crystal	space group	system	functional	remark	result	lab value
Li6VBr4Cl4	I4/mmm	-	r²SCAN	-	computed band gap 2.4 eV	-
BiTeCl	P63mc	nanosheet, 2 layers	HSE06@PBE	-	computed band gap 1.7 eV	BiTeCl (P63mc): band gap = 0.77 eV (an absorption edge that doping may raise slightly, at 5 K, by infrared transmission, on thin flakes)
ordered Ga0.75Al0.25P0.75Sb0.25	P3m1	Mg replacing Ga (site 1 of 3), 1 in 12	GGA-PBE	doubtful: a missing or small moment may come from starting with too little spin, or none	net spin moment of the cell 0.000 μB; largest spin moment on one atom 0.000 μB	-
Mg3Sc	Pm-3m	(111)-oriented surface, 10.3 Å film	GGA-PBEsol	-	density of states within about 0.2 eV of the Fermi level 0.961 states/eV per atom	-
K4ZnP2	R-3m	(11-20)-oriented surface, 5.6 Å film	GGA-PBE	-	electron affinity 0.4 eV	-
FeCo2Ni5	Pm	-	GGA-PBEsol	-	volume 10 Å³/atom	-
B2 RbCl	-	(110)-oriented surface, 11.0 Å film	GGA-PBEsol	-	electron affinity 1.2 eV	RbCl (Fm-3m): electron affinity = 0.5 eV (film, photoelectric yield with synchrotron radiation)
α-MoSi2	I4/mmm	-	vdW-DF-C09	-	energy of formation -0.5 eV/atom	formation enthalpy = -131.8 kJ/mol (tetragonal, 298 K)
HfMoCN	P3m1	(11-20)-oriented surface, 5.9 Å film	LDA	-	density of states within about 0.2 eV of the Fermi level 0.601 states/eV per atom	-
B2AsSb	R3m	(11-20)-oriented surface, 7.0 Å film	PET-MAD-S 1.6 (machine-learned potential)	-	surface energy 1.4 J/m2	-
Si	I41/amd	neutral Si vacancy, under -0.8% of biaxial strain in the (001) plane, 32-atom cell, from the pure elements	spline MEAM (force field)	-	defect formation energy 3.5 eV	Si (Fd-3m): vacancy formation energy = 3.85 eV (neutral vacancy)
Ga7FeSe8	Cm	far pair	MACE-MPA-0+D3(BJ) (machine-learned potential)	-	interaction energy of the pair (negative for attraction) -0.119 eV	-
CaFe2PAs	I4mm	-	MACE-MPA-0 (machine-learned potential)	-	energy of formation -0.7 eV/atom	-
Ga2BAsSb2	Imm2	(100)-oriented surface, 7.9 Å film	r²SCAN	-	electron affinity 4.3 eV	-
ordered Sn0.25Ge0.5Si0.25O2	Pmmn	-	r²SCAN	-	hole mass (harmonic mean over directions) 1.356 m_e	-
TaSiC2	P3m1	-	LDA	-	density of states within about 0.4 eV of the Fermi level 0.343 states/eV per atom	-
ordered Ga0.5Al0.5P0.5Sb0.5	R3m	neutral Sb on the Al site, 28-atom cell, from the pure elements	GGA-PBE	doubtful: it includes the strain energy of another functional's geometry	defect formation energy 2.3 eV	-
MgCo2	P63/mmc	-	r²SCAN	-	density of states within about 0.4 eV of the Fermi level 0.792 states/eV per atom; spin polarisation near the Fermi level -61.21 %; largest spin moment on one atom 1.827 μB	-
TiRuO4	Cmmm	(010)-oriented surface, 6.7 Å film	revPBE	-	computed band gap 0.0 eV	-
CdI2-type TiTe2	-	-	LDA	-	density of states within about 0.2 eV of the Fermi level 0.486 states/eV per atom; mean Fermi velocity 4.528 10⁵ m/s	-
MoSeTe	R3m	sheet, 3 layers	MS2	doubtful: the gap is so narrow that the bands may be crossed or inverted	computed smallest direct gap 0.118 eV	-
MgZn5O6	C2	(100)-oriented surface, 14.5 Å film	GGA-PBEsol	-	mean distance to the nearest neighbour 1.940 Å; distance between the film's outermost nuclei 12.96 Å; shortest distance between two atoms 1.851 Å	-
InScO3	C2/m	(100)-oriented surface, 11.5 Å film	GGA-PBEsol	-	surface energy 1.0 J/m2	-
B2 PdCu	Pm-3m	-	MEAM (force field)	-	volume 13 Å³/atom	volume = 13.34 Å³/atom (diffraction)